Calculated properties

DFT-PBEsol gives monoclinic SnSi2O6 (space group C2) (biaxially strained by -0.8% in the (001) plane) a calculated band gap of 3.3 eV. GW (G₀W₀@PBE) predicts that wurtzite GaP (biaxially strained by -1.5% in the (0001) plane) has a calculated band gap of 2.0 eV. In the lab, GaP (P63mc) shows a band gap of 2.19 eV (nanostructure, film, 10 K, photoluminescence excitation). PBE0@PBE gives Ga2AlSb3 (space group Imm2) (at 6 GPa) a calculated band gap of 2.0 eV. GW (G₀W₀@PBE) predicts that alpha-SnSe (biaxially strained by -2.4% in the (100) plane) (remark: doubtful: the k-points may have missed a band edge, or a crossing of bands) has a calculated band gap of 0.4 eV. As measured, unstrained SnSe (Pnma) has a band gap of 0.9 eV (approximate). DFT-HSE06 gives Ge2Sb2S5 (space group Cm) a calculated band gap of 0.4 eV. DFT-PBEsol gives cubic NiHfGe (space group F-43m) (biaxially strained by +2% in the (001) plane) a calculated band gap of 0.4 eV. HSE06@PBE predicts that SnWO5 (space group Pm) (-0.75% biaxial strain in the (001) plane) has a calculated band gap of 2.2 eV. HSE06@PBE predicts that trigonal ordered WSe0.25Te1.75 (space group P3m1) has a calculated band gap of 1.0 eV. HSE06@PBE predicts that a sheet of MoTe2 has a calculated band gap of 1.7 eV. WC predicts that rhombohedral InRb3O2 (space group R-3c) (remark: doubtful: the gap is so narrow that the bands may be crossed or inverted) has a calculated band gap of 0.0 eV. PBEsol+SOC gives Hg2SSe (space group P3m1) a calculated band gap of 0.0 eV. DFT-PBEsol gives InAlO3 (space group P63/mmc) (at 4.5 GPa) a calculated band gap of 2.4 eV. RPBE gives tetragonal RuHfPb2O6 (space group P4mm) (10 GPa) a calculated band gap of 0.0 eV. GLLB-SC gives zinc blende SnC a calculated band gap of 1.1 eV. DFT-PBEsol predicts that hexagonal NbLiNCl (space group P-6m2) (3 GPa) has a calculated band gap of 0.0 eV. vdW-DF2 predicts that Hg6S2Se3Te (space group P3m1) has a calculated band gap of 0.0 eV.